Calculated properties

| crystal | space group | system | theory | remark | net spin moment [μ_B/atom] | experiment |
|---|---|---|---|---|---|---|
| GdYMnSe4 | P2_1 | - | PBE+U | - | 0.0 | - |
| Ni3SO6 | R3 | - | DFT-LDA | not the ground state | 0.6 | - |
| LiMn11O17 | R3m | - | DFT (r2SCAN) | - | 1.5 | - |
| Ti2NbVS8 | Pmmm | [010], [100] shear strain component = +4.5% | hybrid DFT (HSE06) | - | 0.1 | - |
| CaPbRu2O6 | Imm2 | with the lattice vectors of SrPbRu2O6 | DFT (PBE) | - | 0.3 | - |
| perovskite GdScO3 | - | - | WC | - | 1.4 | - |
| CoPd | P4/mmm | +1% biaxial strain in the (001) plane | vdW-DF | - | 1.1 | unstrained CoPd (alloy, Fm-3m): saturation moment per atom = 1.165 μB (magnetic induction) |
| MnRhIn2 | Fm-3m | under an applied pressure of 3 GPa | DFT (r2SCAN) | - | 1.1 | - |
| Pt3Fe2Ni | Pmm2 | - | DFT (PBEsol) | - | 1.2 | - |
| RbMn3As5O19 | Cm | - | DFT (r2SCAN) | - | 0.3 | - |
| Co4GaGe3 | R3 | +2% (11-20) biaxial strain | DFT (PBEsol) | - | 0.1 | - |
| Ni3Fe | C2/m | - | DFT (r2SCAN) | - | 1.3 | Ni3Fe (Cu3Au type, Pm-3m): saturation moment per atom = 1.2 μB (0 K, ordered state) |
| Mn2Cu3 | C2/m | +3% (001) biaxial strain | PW91 | - | 1.3 | - |
| half-Heusler MnCoTe | - | - | DFT (PBEsol) | - | 1.3 | - |
| Fe2Co3Ni | P3m1 | +3% (11-20) biaxial strain | DFT (PBE) | - | 1.8 | - |
| Fe5B2P | I4/mcm | - | rev-vdW-DF2 | - | 0.9 | saturation moment per atom = 1 μB (tetragonal Cr5B3 type, ceramic, 5 K, SQUID magnetometry) |
| FeSe | P6_3/mmc | uniaxial [1-100] strain of -0.75% | DFT-LDA | - | 0.8 | - |
| CdFeTe3O8 | C2 | - | PBE+U | - | 0.0 | - |
| rocksalt VO | - | (110) in-plane biaxial strain of +3%, no out-of-plane cell relaxation | DFT-LDA | - | 0.0 | - |
| Mg2Cr3FeO8 | C2/m | - | DFT (r2SCAN) | - | 0.1 | - |
| Ba2SrCo3O6 | P6_322 | - | DFT (r2SCAN) | - | 0.0 | - |
| IrRhCo8 | P3m1 | - | DFT (PBE) | - | 1.4 | - |
| Fe3Pt3PdNi5 | Pm | uniaxial [100] strain of +1.5% | DFT (PBE) | - | 1.2 | - |
| AuCuV2O4 | P-6m2 | under an applied pressure of 15 GPa | DFT (PBE) | - | 0.1 | - |
| SrCaFeNbO6 | F-43m | at 20 GPa | DFT (PBEsol) | - | 0.1 | - |
| VNbC2 | P-6m2 | under an applied pressure of 5 GPa | DFT-LDA | - | 0.0 | - |
| Fe2O3 | R-3c | (0001) in-plane biaxial strain of +3%, no out-of-plane cell relaxation | DFT (PBEsol) | - | 0.4 | unstrained Fe2O3 (γ (maghemite)): saturation moment per atom = 0.478 μB (0 K) |
| Co6AgNi | P-6m2 | - | DFT-LDA | - | 1.3 | - |
| K2AgCoF6 | Fm-3m | - | DFT (PBE) | - | 0.3 | - |
| CoFe3 | P4/mmm | - | rSCAN | - | 2.4 | Fe0.75Co0.25 (alloy, Im-3m): saturation moment per atom = 2.45 μB (magnetization) |
| Sc2V2GeSi | P4mm | +2% uniaxial strain along [100], other dimensions held | DFT-LDA | - | 0.0 | - |
| CoZn3 | P4_2/mnm | - | WC | - | 0.0 | - |